Computed values

- ZnGaGeN3 in C222: HISS band gap calculated with HISS 3.56 eV, calculated excess of the smallest direct bandgap over the fundamental bandgap at the HISS level 0.00 eV; vs experiment: ZnGaGeN3 (alloy, P63mc): band gap = 3.03 eV (diffuse reflectance)
- orthorhombic Sn2SrO5 (131) in #63: r2SCAN surface energy σ 1.12 J/m2
- Cs8Ta6O19 in I4/m, temperature: 300: r2SCAN κL along the highest-κ direction at 300 K (r2SCAN, BTE) 0.54 W m-1 K-1, isotopically pure average lattice thermal conductivity at 300 K (r2SCAN, BTE) 0.51 W m-1 K-1, τ_4ph⁻¹/τ_tot⁻¹ for heat-carrying modes (r2SCAN-BTE, T = 300 K) 13.0 %, phonon MFP at 50% of cumulative κL at 300 K from the Boltzmann transport equation with r2SCAN 8.1 nm, phononic thermal conductivity κph parallel to the crystallographic a axis at 300 K from the BTE at the r2SCAN level 0.50 W m-1 K-1, r2SCAN lattice thermal conductivity κL in the b direction at 300 K from the phonon Boltzmann equation 0.50 W m-1 K-1
- tetragonal YC2 in #139: r2SCAN elastic shear modulus 47 GPa, Young's modulus E 124 GPa
- half-Heusler BiNiSc in #216: r2SCAN heat of formation -0.70 eV atom⁻¹
- hexagonal GaZnY in #186, gap: HSE06, wavelength: 365, period: 100, width: 30, height: 150: Meep, on r2SCAN polarization extinction ratio (PER) of the wire grid at 365 nm 28.4 dB, optical transmission through the wire-grid polarizer (WGP) at 365 nm 65 %
- hexagonal MgPo (11-28) in #194: r2SCAN+rVV10 ionization potential (IP) 4.95 eV
- tetragonal GaLiS2 in #122, gap: HSE06, wavelength: 193, period: 100, width: 30, height: 150: an index that was given by hand (remark: with an index that was given by hand) polarization extinction ratio (PER) of the wire grid at 193 nm 59.5 dB, optical transmission through the wire-grid polarizer (WGP) at 193 nm 28 %, n_film(193 nm) 2.21, k_film(193 nm) 1.18
- hexagonal NbTi2C3 in #194: r2SCAN net magnetization 0.00 Bohr magnetons per atom
- monoclinic ZrPb6O8 (710) in #14: r2SCAN (remark: perhaps lowered by a distortion) surface energy σ 0.58 J/m2
- trigonal Li4C4Bi in #156: r2SCAN volumetric mass density 3.70 g/cm^3, cohesive energy (E_coh) 4.57 eV atom⁻¹, density of states at the Fermi energy 0.15 per eV per atom
- tetragonal PtNiO4 in #91: r2SCAN+U V/N 11.8 Å³ per atom
- ThNb3O6 in P6322: Meep, on r2SCAN polarization extinction ratio (PER) of the wire grid at 365 nm 26.8 dB, optical transmission through the wire-grid polarizer (WGP) at 365 nm 66 %
- TlPb in P63/mmc, spin-orbit: if heavy: Eliashberg theory (on r2SCAN's linear response, with PBEsol's spin-orbit correction) relative width of the superconducting gap distribution on the Fermi surface in r2SCAN, with any spin-orbit coupling correction 19 %
- tetragonal Al3GaAs4 in #121: Boltzmann equation in r2SCAN relative coherence contribution to the lattice thermal conductivity at 300 K (BTE, r2SCAN) 0.00 %, max/min LTC anisotropy at 300 K (DFT-r2SCAN + BTE) 1.04, lattice thermal conductivity along the least conductive direction at 300 K (BTE, r2SCAN) 46.19 W m-1 K-1, r2SCAN Boltzmann-equation mean phonon linewidth relative to frequency at 300 K 0.30 %, average lattice thermal conductivity at 300 K (r2SCAN) 47.3 W m-1 K-1
- orthorhombic Be2RuGdB2 in #55: r2SCAN elastic shear modulus 115 GPa, Young's modulus E 280 GPa
- trigonal Sc2SbBr2 in #164, wavelength: 555, thickness: 200: PBEsol b* (yellowness/blueness) -7, chroma 7, fraction of incident solar radiation absorbed by a flat surface 67 %, light transmittance τv of a layer of thickness 200 nm under daylight illumination 3 %, width of the photon-energy range with indefinite permittivity 0.56 eV, variation of reflectance R with polarisation at 555 nm 14 points
- triclinic TaHfMg3N5 in #2: HSEsol V/N 10.5 Å³ per atom
- cubic SiC2N4 in #224: rev-vdW-DF2 volumetric mass density 1.21 g/cm^3, decomposition energy ΔEd (compound minus competing phases) 265 meV per atom
- orthorhombic Zr2HfN4 (110) in #74: r2SCAN (remark: may be polar) surface energy σ 2.19 J/m2
- monoclinic C14H24 in #12: HSE06+D3 heat of formation -0.12 eV atom⁻¹
- trigonal V7Nb2Ta2Ge in #164: r2SCAN heat of formation -0.18 eV atom⁻¹
- monoclinic GeIrSe in #14: r2SCAN+rVV10 heat of formation -0.44 eV atom⁻¹
- FeNiP6 in C2/m: r2SCAN net magnetization 0.00 Bohr magnetons per atom